## B2 CoFe (Pm-3m)
PBE results
lattice parameter along the a axis: 2.841 Å
density: 8.308 g/cm^3
mean NN distance: 2.461 Å
shortest bond length from Co to its first coordination sphere: 2.461 Å
longest Co–X distance (X = first-shell neighbor): 2.461 Å
measured: a = 2.856 Å (wairauite), density 8.2 g/cm³ (wairauite)

## Ag2BaSnS4 (C2/m), fixed Ag2PbSnS4 cell
r²SCAN results
calculated energy band gap: 0.0 eV
measured: unstrained Ag2BaSnS4 (orthorhombic, I222): band gap 1.88 eV (single crystal)

## AuGaSe2 (P3m1)
PBEsol results
remark: doubtful
⟨vF⟩: 2.952 10⁵ m/s

## LiCa4GaAs4 (Cm), under uniaxial strain of +1.6% in the [001] direction
PET-OMat-S (machine-learned potential) results
remark: without LO-TO splitting
highest-frequency Γ mode without LO–TO splitting: 456 1/cm

## cubic ThO2
r²SCAN results
lattice parameter along the a axis: 5.602 Å
density: 9.977 g/cm^3
mean NN distance: 2.426 Å
shortest interatomic distance involving Th: 2.426 Å
measured: a = 5.595 Å (fcc), density 10.05 g/cm³ (face-centred cubic, calculated from lattice constant)

## ZrMn2 Laves phase
PBE results
remark: doubtful: it includes the strain energy of another functional's geometry
formation energy from the elements: -0.1 eV atom⁻¹
measured: formation enthalpy -74.1 kJ/mol (powder, high-temperature direct synthesis calorimetry)

## hcp Ta
r²SCAN results
volume: 19 Å³/atom
measured: Ta (P-421m): volume 18.41 Å³/atom (diffraction)

## Cs3AuSe (P63/mmc)
r²SCAN results
volume: 55 Å³/atom

## ZrTi4N5 (I4/m), +2.4% uniaxial strain along [100]
AM05 results
volume: 10 Å³/atom

## PbSi3C3Sn (P3m1)
rev-vdW-DF2 results
density: 5.934 g/cm^3
mean NN distance: 2.064 Å
lattice parameter along the a axis: 3.176 Å
lattice parameter c: 28.59 Å
average first-shell bond length around the Pb site: 3.028 Å

## HfZrO4 (P-4m2), under uniaxial strain of +1.6% in the [001] direction
PBE results
volume: 12 Å³/atom

## InGa2N3 (P63mc), (0001) in-plane biaxial strain of -0.5%
PBE results
reciprocal of the direction-averaged inverse hole effective mass: 0.239 m_e
E_strained − E_unstrained: 0.694 meV atom⁻¹
average in-plane stress (σxx + σyy)/2 (tensile > 0): -1.562 GPa

## GeSi3O8 (C2), (001) in-plane biaxial strain of -1%
PBE+D3(BJ) results
reciprocal of the direction-averaged inverse hole effective mass: 2.507 m_e

## rock-salt ZrC (Fm-3m)
r²SCAN results
remark: without LO-TO splitting
highest-frequency Γ mode without LO–TO splitting: 405 1/cm
measured: zone-centre TO phonon 13 THz, or 434 cm⁻¹ (zone-centre optical mode, TO and LO not distinguished)

## fluorite RuO2
PBEsol results
calculated energy band gap: 0.6 eV
measured: RuO2 (rutile, P42/mnm): band gap 0 eV (metallic, no gap)

## In2GaSb3 (Imm2)
PBEsol results
remark: doubtful
Voigt–Reuss–Hill shear modulus: 22.07 GPa
Hill-averaged Young's modulus: 56.97 GPa
VRH Poisson's ratio: 0.291
calculated Vickers hardness (empirical relation): 3.332 GPa
longitudinal sound speed in the polycrystalline material: 3.637 km s⁻¹
S-wave velocity of the polycrystalline material: 1.976 km s⁻¹

## VSeTe, two-dimensional (2D) nanosheet
HSE03 results
net magnetic moment μ: 0.3 Bohr magnetons per atom

## SnSiC2 (P3m1)
PBEsol results
volume: 13 Å³/atom

## CoRhPt2Cu2 (Pmm2)
PBE results
net magnetic moment μ: 0.5 Bohr magnetons per atom

## SnSiO4 (Ima2)
HSE06@PBE results
calculated minimum direct band gap: 4.359 eV

## Mo2SeTe3, two-dimensional (2D) nanosheet
PBEsol results
formation energy from the elements: -0.4 eV atom⁻¹

## CsKMnF4 (I4mm)
HSE06 results
net magnetic moment μ: 0.7 Bohr magnetons per atom

## CdPbS2 (P3m1)
PBE results
remark: doubtful: the cell is unstable against strain in DFT
c11: 51.65 GPa
c12: 29.64 GPa
c13: 30.06 GPa
c33: 57.32 GPa
c44: -9.70 GPa

## Rb4RuS4 (P-43m)
PET-OMat-S (machine-learned potential) results
lowest q = 0 optical phonon frequency ν_opt (minus sign if imaginary): 35.20 1/cm